DFT results

Calculations on orthorhombic Mg2HgSe2Te (space group Cmc21) with EV93 yield a hole effective mass m_h* harmonically averaged over directions of 0.483 m_e.
With r²SCAN, we obtain for tetragonal CaRuFeSi2 (space group I-4m2) a cell length a of 4.070 Å and a length of lattice vector c of 9.701 Å.
Calculations on cubic PdNiSb (space group F-43m) with BEEF-vdW yield a near-Fermi-level density of states (DOS, window half-width ≈ 0.4 eV) of 0.712 states/eV per atom.
With PBEsol, we obtain for α-OsP4 (space group P21/c) a computed widest band gap in the vicinity of the Fermi level of 0.523 eV and a computed energy gap between occupied and unoccupied states of 0.523 eV. In experiments on it, the band gap is 0.4 eV (r, CdP4 type, powder, 300 to 500 K, thermal gap, twice the resistivity activation energy, resistivity vs temperature).
Calculations on rhombohedral BiSbSeTe2 (space group R-3m) with r2SCAN+D3(BJ) yield a computed direct band gap of 0.363 eV.
Calculations on a P-on-N substitution (PN) in rhombohedral ThCdNAs (space group R-3m) (substituted fraction x = 1/8) with HSE06 (remark: doubtful: it includes the strain energy of another functional's geometry) yield a ΔE_sub of 1.89 eV.
With rev-vdW-DF2, we obtain for neutral H at an interstitial site (H_i) in tetragonal Ca2Pt7CuP3 (space group I-4m2) (26 atoms per supercell) a near-Fermi-level density of states (DOS, window half-width ≈ 0.4 eV) of 0.443 states/eV per atom.
Calculations on the tetragonal Mo4Cr3(100) surface (space group I4/mmm) (t_film = 6.0 Å) with HISS yield an E_vac − E_F of 3.69 eV.
With HSE06, we obtain for tetragonal ZrTiSi (space group I4/mmm) a computed band gap E_g of 0.00 eV.
With PBEsol, we obtain for a Pt-on-Ag substitution (PtAg) in orthorhombic Ag2Cu3Al8 (space group Cmmm) (substituted fraction x = 1/4) a near-Fermi-level density of states (DOS, window half-width ≈ 0.4 eV) of 0.262 states/eV per atom.
With r2SCAN+rVV10, we obtain for a 2D slab of monoclinic W2SeTe3 (space group P2/m) (1 layer thick) a formation energy of -0.12 eV atom⁻¹.
Calculations on the orthorhombic Zr2ZnSi(010) surface (space group Amm2) (t_film = 7.6 Å) with r2SCAN+D3(BJ) yield a computed band gap E_g of 0.00 eV.
Calculations on the hexagonal Y6GaSn2(10-10) surface (space group P-62m) (t_film = 7.1 Å) with r²SCAN yield a near-Fermi-level density of states (DOS, window half-width ≈ 0.2 eV) of 1.265 states/eV per atom.
With optB86b-vdW, we obtain for the orthorhombic Ni2B(001) surface (space group Pnma) (t_film = 9.3 Å) (remark: doubtful: it includes the strain energy of another functional's geometry) a surface energy of 2.50 J/m2.
With r²SCAN, we obtain for the monoclinic Cs2Cd2SnTe4(010) surface (space group C2/m) (t_film = 4.6 Å) a computed direct band gap of 1.757 eV.
With PBEsol+DMFT, we obtain for L12 TiAl3 (space group Pm-3m) a maximum dynamically screened moment of a d shell in the paramagnetic state of 0.175 μB and a maximum short-time (τ = 0) d-shell moment of 1.656 μB.
Calculations on a Cu-on-Ag substitution (CuAg) (6-fold site) in tetragonal Ag5Se4 (space group I4/m) (substituted fraction x = 1/15) with PET-OMat-S (machine-learned potential) yield a ΔE_sub of -0.09 eV.
Calculations on a Pd-on-Co substitution (PdCo) in tetragonal Co2ZrSi2 (space group I4/mmm) (substituted fraction x = 1/10) with PBEsol yield a near-Fermi-level density of states (DOS, window half-width ≈ 0.4 eV) of 0.582 states/eV per atom.
With r²SCAN, we obtain for the tetragonal MoCu(110) surface (space group P4/mmm) (t_film = 7.2 Å) a surface energy of 2.31 J/m2.
Calculations on MnVSb2O8 (space group Cmmm) with r²SCAN yield a cell length a of 6.441 Å, a b of 6.547 Å, a length of lattice vector c of 6.274 Å, a ρ of 5.993 g cm⁻³, an average nearest-neighbour interatomic distance of 1.966 Å and a separation of the closest pair of atoms of 1.948 Å.
With MACE-MPA-0 (machine-learned potential), we obtain for rhombohedral Mn2Cr3AlSe8 (space group R-3m) a stiffness matrix element C44 of 22.76 GPa, a Hill-averaged Poisson ratio of 0.336, an isotropic aggregate V_P of 4.486 km/s, a v_t (polycrystal) of 2.230 km/s and a θ_D^el of 266.6 K.
Calculations on the orthorhombic Ca2Pb(100) surface (space group Pnma) (t_film = 14.7 Å) with LDA yield a CBM depth below vacuum of 2.57 eV.
Calculations on the tetragonal Ca2Mg3Y(110) surface (space group P4/mmm) (t_film = 5.4 Å) with r²SCAN yield an E_vac − E_F of 3.23 eV.
With HSE12, we obtain for a substitutional Li atom (LiSn) in alpha-Sn (space group Fd-3m) (substituted fraction x = 1/32) a near-Fermi-level density of states (DOS, window half-width ≈ 0.4 eV) of 0.238 states/eV per atom.
With HSE06, we obtain for the hexagonal RhCu3Ga3(0001) surface (space group P63/m) (t_film = 6.2 Å) an E_vac − E_F of 4.64 eV.
With TASK, we obtain for rhombohedral Ca4IrO6 (space group R-3c) a maximum site-projected spin moment of 0.617 μB. Experimentally, it has an ordered moment of 0.42 μB (for Ir, 4 K, neutron powder diffraction).
With PBEsol, we obtain for Al substituting for In in CuInBrI3 (space group P1) (1 in 5) a computed widest band gap in the vicinity of the Fermi level of 1.354 eV and a computed energy gap between occupied and unoccupied states of 1.354 eV.
Calculations on trigonal In2Ga4As3Sb3 (space group P31m) with HSE06 yield a computed widest band gap in the vicinity of the Fermi level of 0.277 eV and a computed energy gap between occupied and unoccupied states of 0.277 eV.
With PET-OMat-S (machine-learned potential), we obtain for Mg2YPd (space group Cmcm) a bulk modulus B_0 of 58 GPa.
With MACE-MPA-0 (machine-learned potential), we obtain for chalcopyrite MgSnSb2 (remark: without LO-TO splitting) a highest Γ-point phonon frequency of 242 1/cm.
With HSE06, we obtain for the (11-20) surface of Cu3Sn (space group P63/mmc) (13.7 Å film) an E_vac − E_F of 4.42 eV.
With WC, we obtain for a neutral missing Cl atom (VCl) in a sheet of LaH2Cl (72 atoms per supercell) (remark: doubtful) a CBM depth below vacuum of 3.83 eV.